Simulation summary

When SrTiO3 (Pm-3m) is measured, the volume is 11.85 Å³/atom (diffraction). According to rigid-ion Morse (force field), strontium titanate (SrTiO3) (space group R3c) (remark: doubtful) has an average volume per atom of 12.1 Å3/atom.
In the lab, Sn (I41/amd) shows a volume of 27.05 Å³/atom (diffraction). At the r²SCAN level, white tin (tin) shows an average volume per atom of 27.6 Å3/atom.
According to LDA, XeF2 (space group I4/mmm) (+0.75% uniaxial strain along [001]) has an average volume per atom of 18.4 Å3/atom.
According to r²SCAN, SrCaMg4Al4N8 (space group P1) ((001)-plane biaxial strain: +0.75%) has an average volume per atom of 12.3 Å3/atom.